When Sc4MoIr3 (I4/mmm) is calculated with GGA-PBEsol, the volume is 16 Å³/atom. We ran r2SCAN+D3(BJ) on monoclinic C₃₁H₁₉N₃ (Cc) ((001) biaxial strain, ε = -1.5%) and found that its volume is 10 Å³/atom. Measurements on unstrained C31H19N3 (Cc) find a volume of 10.31 Å³/atom (102 K, diffraction). We ran r2SCAN+D3(BJ) on In4Se5S3 (Cm) (Cm order with 33% unlike pairs) and found that its volume is 25 Å³/atom. When monoclinic In₃GaTeS₃ (Pm) ((001) biaxial strain, ε = +1%) is calculated with r²SCAN, the volume is 27 Å³/atom. When rhombohedral CoAgSn₆ (R-3) is calculated with PET-OMat-S (machine-learned potential), the volume is 25 Å³/atom. When trigonal Sn₄Zn₄S₇Se (P3m1) is calculated with r2SCAN+rVV10, the volume is 26 Å³/atom. We ran HSE on Ni3CuAl2 (P3m1) (-2.4% biaxial strain in the (11-20) plane) and found that its volume is 12 Å³/atom. When wurtzite InSb (P6₃mc) is calculated with GGA-PBEsol, the volume is 35 Å³/atom. Experiment gives InSb (F-43m) a volume of 33.98 Å³/atom (diffraction). We ran GGA-PBEsol on BaSrMg5Cu5 (Pmmm) and found that its volume is 21 Å³/atom. We ran HSE on orthorhombic ordered Cd₀.₇₅Hg₀.₂₅Se (Pmm2) and found that its volume is 29 Å³/atom. We ran Stillinger-Weber (force field) on trigonal Cd₂Zn₆S₅Te₃ (P3m1) and found that its volume is 24 Å³/atom. We ran r2SCAN-L on cubic Ca₃CoO (Pm-3m) and found that its volume is 21 Å³/atom. We ran r2SCAN+rVV10 on monoclinic C₄Cl₆Ge₂O₄Ru (P2₁/c) (under an applied pressure of 1 GPa) and found that its volume is 20 Å³/atom. In the lab, C4Cl6Ge2O4Ru (P21/c) at ambient pressure shows a volume of 22.58 Å³/atom (diffraction). We ran rVV10 on monoclinic C₈H₈Br₄ (P2₁/c) and found that its volume is 13 Å³/atom. As measured, C8H8Br4 (P21/c) has a volume of 13.40 Å³/atom (173 K, diffraction). When cubic BeCd₃S₄ (P-43m) is calculated with PET-MAD-S 1.6 (machine-learned potential), the volume is 22 Å³/atom. When rhombohedral SrCa₂Cu₉ (R-3m) ((0001) biaxial strain, ε = -2%) is calculated with GGA-PBEsol, the volume is 16 Å³/atom. When Y5ScIr3Pd3 (Imm2) is calculated with GGA-PBEsol, the volume is 19 Å³/atom. When rhombohedral Cu₂In₂SnSb (R3m) is calculated with DFT-LDA, the volume is 21 Å³/atom. We ran r²SCAN on beta1-Cu₃Al (Fm-3m) ((110) biaxial strain, ε = +0.75%) and found that its volume is 12 Å³/atom. When orthorhombic WCo₅PtAl (Amm2) is calculated with MACE-MPA-0 (machine-learned potential), the volume is 12 Å³/atom. We ran r²SCAN on hexagonal Ti₃Co₂Al₃ (P-62m) and found that its volume is 14 Å³/atom. When tetragonal Ta₄P₅ (I4/m) is calculated with SevenNet-l3i5 (machine-learned potential), the volume is 18 Å³/atom. When orthorhombic Cu₂In₃Sn (Cmmm) is calculated with r²SCAN, the volume is 21 Å³/atom. When cubic MnFe₂Si (Pm-3m) is calculated with PET-OMat-S (machine-learned potential) (remark: not the ground state), the volume is 11 Å³/atom. When MnFe2Si (Fm-3m) is measured, the volume is 10.92 Å³/atom (diffraction). When hexagonal PuGe₂ (P6/mmm) is calculated with rMS-RPBEl (remark: not the ground state), the volume is 20 Å³/atom. In experiments on PuGe2 (I41/amd), the volume is 19.36 Å³/atom (diffraction). When trigonal Fe₃Al₂Si (P-3m1) is calculated with r²SCAN, the volume is 11 Å³/atom. When trigonal Y₂ZrC₃ (P-3m1) is calculated with MACE-MPA-0 (machine-learned potential), the volume is 15 Å³/atom. We ran r²SCAN on NbRh (P2/m) and found that its volume is 16 Å³/atom. Experiment gives NbRh (P4/mmm) a volume of 15.38 Å³/atom (diffraction). We ran GGA-PBEsol on monoclinic Ag₂P₂S₇ (C2/m) and found that its volume is 22 Å³/atom. When rhombohedral Pd₄In₃ (R-3) is calculated with HSE, the volume is 17 Å³/atom. When β′-TaRu is calculated with BLYP, the volume is 17 Å³/atom. Measurements on it find a volume of 15.79 Å³/atom (diffraction). When orthorhombic MnAu₂Al (Pmmm) is calculated with GGA-PBEsol, the volume is 16 Å³/atom.